{"compound": "EuGeS4Zn", "space_group": "Fddd", "method": "B3LYP", "computed band gap [eV]": 1.50, "lab value": "EuGeS4Zn (orthorhombic, Fdd2): band gap = 2.26 eV (single crystal)"}
{"compound": "delta-Y2S3", "space_group": "P21/m", "method": "LDA", "cell volume per atom [Å³ per atom]": 22.4, "lab value": "volume = 23.57 Å³/atom (293 K, diffraction)"}
{"compound": "Au3Ho", "space_group": "Pmmn", "method": "LAK", "ΔE_f [eV per atom]": -0.72}
{"compound": "C2Ca", "space_group": "I4/mmm", "method": "HSEsol", "computed band gap [eV]": 2.43}
{"compound": "alpha-O5V2", "space_group": "Pmmn", "system": "geometry from r2SCAN plus rVV10 nonlocal correlation", "method": "DD-RSH-CAM", "computed direct band gap [eV]": 4.85, "lab value": "smallest direct gap = 2.3 eV (powder, diffuse reflectance)"}
{"compound": "zinc-blende BP", "method": "rVV10", "computed direct band gap [eV]": 3.46, "lab value": "BP (F-43m): smallest direct gap = 4.25 eV (film, photo- and electroreflectance)"}
{"compound": "KSb", "space_group": "P21/c", "system": "geometry from r2SCAN plus rVV10 nonlocal correlation", "method": "r²SCANh", "computed direct band gap [eV]": 1.39, "lab value": "band gap = 0.9 eV"}
{"compound": "FeB-type SiTi", "method": "BEEF-vdW", "ΔE_f [eV per atom]": -0.75, "lab value": "formation enthalpy = -159 kJ/mol"}
{"compound": "B2 AlIr", "method": "revTPSS", "cell volume per atom [Å³ per atom]": 13.3}
{"compound": "zinc-blende CSi", "method": "optB86b-vdW", "longitudinal wave velocity v_l [km s⁻¹]": 12.1, "shear-wave speed [km s⁻¹]": 7.68, "characteristic Debye temperature Θ [K]": 1138, "lab value": "longitudinal speed of sound = 11.2 km/s (cubic), Debye temperature = 1200 K (3C, quoted as acoustic-phonon Debye temperature, approximate); CSi (phase not stated): transverse speed of sound = 7640 m/s (ceramic, density 3.1 g/cm3, acoustic microscopy pulse echo)"}
{"compound": "monoclinic BiMnO3", "space_group": "C2/c", "method": "r2SCAN", "lattice constant a [Å]": 9.590, "lattice parameter b [Å]": 5.534, "cell parameter along the c axis [Å]": 9.670, "interaxial angle β [degrees]": 108.15, "lab value": "a = 9.541, b = 5.613, c = 9.863 Å (polycrystal, 300 K, neutron powder diffraction, on the paper's own axes)"}
{"compound": "Al2MgO4 spinel", "method": "HSE06", "computed band gap [eV]": 7.18}
{"compound": "Fe2P-type GePd2", "method": "PET-OMATPES (a learned potential that was trained on r²SCAN), at its own relaxed structure and not DFT's", "ΔE_f [eV per atom]": -0.52}
{"compound": "monoclinic LaO4V", "method": "MS2", "lattice constant a [Å]": 6.686, "lattice parameter b [Å]": 7.266, "cell parameter along the c axis [Å]": 8.359, "interaxial angle β [degrees]": 125.49, "lab value": "b = 7.276, c = 6.724 Å (monoclinic monazite, 300 K, P21/n setting, powder XRD, on the paper's own axes)"}
{"compound": "orthorhombic Ca2Ge", "method": "BLYP", "cell volume per atom [Å³ per atom]": 29.1, "lab value": "Ca2Ge (P63mc): volume = 31.39 Å³/atom (diffraction)"}
{"compound": "I6Pb5S2", "space_group": "C2/m", "method": "LAK", "computed direct band gap [eV]": 2.30, "lab value": "band gap = 1.73 eV (diffuse reflectance)"}